Computed values

Compound & Space group & Case & Method & Mean atomic volume [Å³ per atom] & measured \\
\hline
YGa3N4 & R3m & - & LDA & 13 & - \\
Mn6N & P-31m & -0.8% biaxial strain in the (0001) plane & GGA-PBEsol & 10 & - \\
BeZn2SeTeS & Cm & - & PET-OMat-S (machine-learned potential) & 22 & - \\
CsPN2 & No. 227 & - & GGA-PBEsol & 14 & - \\
HgHfI6 & No. 148 & - & r²SCAN & 39 & - \\
WV2Cr & P4mm & - & HSE & 13 & - \\
Hf2SnS4Se2 & No. 156 & - & rVV10 & 24 & - \\
CsFeF6 & No. 166 & - & GGA-PBEsol & 17 & - \\
Al2BP3 & No. 156 & - & MS-B86bl & 18 & - \\
GeVCSn & No. 9 & at p = 5 GPa & GGA-PBEsol & 15 & - \\
RuCu8 & I4/mmm & at 3 GPa & N12 & 12 & - \\
Na2BiIO6 & Fm-3m & - & HSE & 14 & - \\
InAl2NP2 & No. 44 & at p = 2 GPa & GGA-PBEsol & 18 & - \\
rocksalt LaO & - & biaxially strained by -1.5% in the (001) plane & TM & 17 & - \\
TiCrIr6 & P4/mmm & - & HSE & 14 & - \\
LuGaTe3 & Cmc21 & - & BEEF-vdW & 36 & - \\
rock-salt InP & Fm-3m & +1% biaxial strain in the (110) plane & r²SCAN & 21 & unstrained InP (F-43m): volume = 25.27 Å³/atom (diffraction) \\
Ga2Al3As5 & No. 119 & - & GGA-PBEsol & 23 & - \\
Cs3Bi2Br9 perovskite & - & - & rev-vdW-DF2 & 39 & volume = 38.79 Å³/atom (diffraction) \\
CsLiCu2Br4 & I222 & -0.5% uniaxial strain along [100] & GGA-PBEsol & 31 & - \\
As2Se3 & No. 12 & [100] axis strained uniaxially by -1.5% & HSE06+D3(BJ) & 22 & unstrained As2Se3 (C2/m): volume = 23.13 Å³/atom (diffraction) \\
1T-HfSe2 & P-3m1 & at 6 GPa & PET-OMat-S+D3(BJ) (machine-learned potential) & 22 & - \\
In2Al2NP3 & Pmm2 & - & GFN1-xTB (tight binding) & 21 & - \\
Al2B3N5 & No. 160 & - & GGA-PBEsol & 8 & - \\
NbTa2Mo & Fm-3m & - & rSCAN & 17 & - \\
InCuSb & No. 216 & - & r²SCAN & 22 & - \\
CaGeF4 & Amm2 & - & GGA-PBEsol & 14 & - \\
Y3Ag2Al & No. 123 & - & WC & 23 & - \\
K2ScCl5 & No. 123 & - & SCAN+rVV10 & 30 & - \\
Ti2RuPtGa2 & P-6m2 & - & GGA-PBEsol & 15 & - \\
BeOsGe & No. 107 & - & N12 & 12 & - \\
Ta3NbCN3 & No. 6 & - & PET-OMAD-S (machine-learned potential) & 11 & - \\